Calculated properties

DFT (LDA) run on GaSb, sheet, two layers, turned 180°, Sb over Sb finished: density of states within about 0.2 eV of the Fermi level = 0.399 states/eV per atom, binding energy of the two layers = 0.238 J/m²
PBE+D3(BJ) run on ordered InSe0.5S0.5, isolated sheet, bilayer, 180° twist, Se above a hollow site finished: binding energy of the two layers = 0.297 J/m²
HSE06@PBE run on MoTe2 (molybdenum(IV) telluride), isolated sheet, bilayer, 180° twist, Te above a hollow site finished: theoretical smallest direct gap = 1.621 eV
optB88-vdW run on ordered InTe0.5Se0.5, isolated sheet, 2L, θ = 180°, Se atop Te (remark: doubtful) finished: electron affinity = 3.90 eV
HSE06@PBE run on PbBr2 (plumbous bromide), isolated sheet, bilayer, 0° twist, Br atop Br finished: ionization potential = 7.52 eV
PET-OMAD-S (machine-learned potential) run on SnPb3Te4 [R3m] finished: volume = 32.9 Å³ per atom
DFT-PBEsol run on GeO2 (germanium(IV) oxide) [I4_1/amd] finished: volume = 10.5 Å³ per atom [measured: GeO2 (P42/mnm): volume = 9.21 Å³/atom (diffraction)]
PET-MAD-S 1.6 (machine-learned potential) run on MgInNb6 [P-4m2], 2 + 2 superlattice finished: volume = 18.7 Å³ per atom
DFT-r2SCAN run on TiMo2RuCN [Pmm2], superlattice with 2/2 periodicity finished: volume = 11.9 Å³ per atom
PET-MAD-S 1.6 (machine-learned potential) run on LiScSeS [P-6m2], superlattice with 1/1 periodicity finished: elastic constant C44 = 25.17 GPa, highest zone-centre vibration of the computed cell = 333.2 cm⁻¹, Poisson's ratio (Hill average) = 0.363
DFT-PBE run on AlGaNP [Pm], 3 + 3 superlattice finished: mean distance from Al to its nearest neighbour = 1.963 Å, mean distance from Ga to its nearest neighbour = 2.051 Å
PET-OMat-S (machine-learned potential) run on ordered Ge0.5Sn0.5S0.5Se0.5 [P4/mmm] finished: formation energy = -0.26 eV per atom